Simulation summary

Compound  Space group  Case  measured  Theory  Remark  Energy of formation [eV per atom]
TaNb5CN2  Cm  -  -  DFT-PBE  -  -0.84
ordered PdSi0.25Ge0.75  P21/m  -  -  revPBE  doubtful: it includes the strain energy of another functional's geometry  -0.43
MgCdZn2O4  Amm2  -  -  DFT-PBEsol  -  -1.61
boron nitride  P-6m2  ultrathin sheet, layer count 1  -  DFT (LDA)  -  -1.48
tin dioxide  P-3m1  ultrathin sheet, layer count 1  -  r2SCAN+D3(BJ)  doubtful: it includes the strain energy of another functional's geometry  -1.65
Fe4Mn2CoPt  P4/mmm  -  -  optB88-vdW  doubtful: it includes the strain energy of another functional's geometry  0.06
In3GaSe4  Cm  -  -  revPBE+D3(BJ)  doubtful: it includes the strain energy of another functional's geometry  -0.48
fluorite-type PtAl2  Fm-3m  -  formation enthalpy = -252 kJ/mol (quoted from the de Boer and Pretorius compilations)  rev-vdW-DF2  -  -0.89
ordered TiGa0.5Al0.5  Pmmm  -  -  DFT-r2SCAN  doubtful: it includes the strain energy of another functional's geometry  -0.49
AlYO3  P3m1  -  AlYO3 (perovskite, Pnma): formation enthalpy = -1813.4 kJ/mol (298 K)  DFT-PBEsol  -  -3.09
MgMn6SnGe5  P-6m2  -  -  DFT-r2SCAN  -  -0.10
Cs2TeSe4  C2/m  -  -  DFT-PBEsol  -  -0.65
TiWCN  P3m1  -  -  DFT (LDA)  doubtful: it includes the strain energy of another functional's geometry  -1.04
Cd2ZnTe3  Pm  -  -  PBEsol+D3  -  -0.24
LaSc2GaO6  R3  -  -  MACE-MPA-0 (machine-learned potential)  -  -3.20
GeSb2Se2Te2  R3m  sheet, 1 layer  -  DFT-r2SCAN  doubtful: it includes the strain energy of another functional's geometry  -0.12
zinc-blende CdTe  F-43m  -  formation enthalpy = -92.5 kJ/mol (single crystal, 298 K)  PW91  doubtful: it includes the strain energy of another functional's geometry  -0.46
Ti2TaNiPd2Ge3  Amm2  -  -  DFT-PBE  -  -0.54
Al3GaH12  R-3m  -  -  DFT-PBE  -  0.06
InGa5P3As3  P31m  -  -  PET-OMat-S (machine-learned potential)  -  -0.32
In2Ga6As5N3  Pm  -  -  r2SCAN+D4  doubtful: it includes the strain energy of another functional's geometry  -0.24
Cs2CdCl3F  I4mm  -  -  DFT-PBE  -  -1.84
CdZn4S5  R3m  -  -  DFT-PBEsol  -  -0.76
CaMg  Cmmm  -  -  PBE+D3  doubtful: it includes the strain energy of another functional's geometry  -0.09
YBiI6  R3  ultrathin sheet, layer count 1  -  PET-OMat-S (machine-learned potential)  doubtful: it includes the strain energy of another functional's geometry  -1.10
TiIrO4  Cmmm  -  -  DFT-PBEsol  -  -1.96
Cu2Ti3TeP6O24  R3  -  -  DFT-PBEsol  -  -2.20
LaPd5  P6/mmm  -  -  DFT-PBE  doubtful: it includes the strain energy of another functional's geometry  -0.55
ordered Mg0.75Cd0.25O  Pm-3m  -  -  PBE+D3(BJ)  doubtful: it includes the strain energy of another functional's geometry  -2.25
SiGeC2O8  P1  -  -  DFT (LDA)  doubtful: it includes the strain energy of another functional's geometry  -1.81
LaPrZn6Si4  P6/mmm  -  -  DFT-PBEsol  -  -0.20
α-quartz SiO2  P3121  -  formation enthalpy = -910.94 kJ/mol (alpha quartz)  DFT-r2SCAN  doubtful: it includes the strain energy of another functional's geometry  -3.05